[HSE06] ZrCoSi [Pnma], Ti substituting for Zr, 1 in 8: density of states within about 0.4 eV of the Fermi level = 0.458 states/eV per atom
[r²SCAN+SOC] BaLa₄ [I4/mmm], (101) facet, 3.7 Å thick film: work function = 2.8 eV
[HSE06] Sc₂TiSnN [P4/mmm], Fe substitutional on Sn, doped with 12.5% iron (remark: doubtful): net spin moment of the cell = 12.06 μB
[HISS+SOC] Hg₂SeTe [P4̄m2], (100) facet, 11.2 Å thick film: ionization potential = 5.5 eV
[rVV10] Sb₆S₄Te₅ [Cm]: volume = 30 Å³ per atom
[PBEsol] NiCuAl₂ [Fm3̄m], Zn substitutional on Al, 1/16 substitution: substitution energy = 0.5 eV
[MVS] InGaBP3 [Imm2]: theoretical widest gap near the Fermi level = 0.865 eV, theoretical gap between filled and empty levels = 0.865 eV
[N12] NbMo4 [Fmmm], (010) surface, 4.5 Å film (remark: doubtful: it includes the strain energy of another functional's geometry): surface energy = 2.8 J/m²
[PET-OMat-S (machine-learned potential)] CaAu₂Al [Pnma], In substitutional on Al, 1/8 substitution: substitution energy = 0.5 eV
[PBEsol] alpha-cristobalite GeO2 [P41212]: volume = 15 Å³ per atom [experiment: GeO2 (P42/mnm): volume = 9.26 Å³/atom (diffraction)]
[r2SCAN] TiMnPtAl [F4̄3m], Sc substitutional on Ti, 1/8 substitution (remark: doubtful): substitution energy = 0.7 eV
[PBEsol] MgCd3ZnTe5 [R3m], (11-20) surface, 6.8 Å film: theoretical smallest direct gap = 1.702 eV
[HSE06] Cd₃Zn₁₃Au₂Se₁₂Te₆ [P1], well-separated dopants: theoretical widest gap near the Fermi level = 1.333 eV, theoretical gap between filled and empty levels = 0.000 eV
[r2SCAN] Cd₅HgS₃Se₃ [P3m1], Al substitutional on Cd (site 1 of 5), 1/15 substitution: lattice constant a = 4.247 Å, lattice constant c = 20.80 Å, mean distance from the doped site to its 4 nearest neighbours = 2.345 Å, change in volume per atom = -0.470 %
[HSE06] GaAlPAs [P3m1], (112̄0) facet, 7.8 Å thick film: surface energy = 0.7 J/m²
[LAK] SO3 [P21/c], Sb substituting for S, 1 in 8: net spin moment of the cell = 1 μB, largest spin moment on one atom = 0.760 μB
[HSE06] Sr₆RhGa₂ [P6̄2m], (101̄0) facet, 15.3 Å thick film: density of states within about 0.2 eV of the Fermi level = 0.652 states/eV per atom
[PBEsol] Rb2NaMgF6 [Fm-3m], Li substituting for Mg, 1 in 4: substitution energy = 5.8 eV
[BEEF-vdW] TiRuFeAl [F4̄3m], (110) facet, 4.2 Å thick film (remark: doubtful): net magnetic moment = 0.4 μB per atom
[r²SCAN+D3(BJ)] ZrTiSe₄ [C2/m], two-dimensional (2D) nanosheet, 1L nanosheet: cleavage energy = 0.4 J/m²
[HSE06] FeRh₃Al₂ [P4/mmm], (101) facet, 8.4 Å thick film: theoretical band gap = 0.0 eV
[HSE06] Pd₂AsTe [P6̄m2], (112̄0) facet, 9.9 Å thick film: work function = 4.9 eV
[PBEsol] WIr₂Al, film, in (110) orientation,, ≈10-Å-thick layer: density of states within about 0.2 eV of the Fermi level = 0.660 states/eV per atom
[HSE06] Si₈Ge₅Sn₃ [Cm], P substitutional on Si (site 7 of 8), 1/16 substitution: density of states within about 0.4 eV of the Fermi level = 0.168 states/eV per atom